Calculated properties

* columbite-type MgNb$_2$O$_6$: r2SCAN, at 300 K with vibrations V(300 K) from r2SCAN with phonon contributions 11.47 Å^3/atom [observed: volume 11.31 Å³/atom (diffraction)]